First-principles data

* alpha-molybdenum trioxide: PET-OMat, harmonic, on a structure that the potential relaxed and DFT didn't (remark: without LO-TO splitting) highest phonon wavenumber at q = 0 (without LO–TO splitting) 989 1/cm; vs observed: highest zone-centre phonon 992 cm⁻¹ (alpha, orthorhombic layered, 300 K, micro-Raman)
* monoclinic Na2CdSnS4 (space group C2): GGA-PBE atomic volume 27.7 Å^3/atom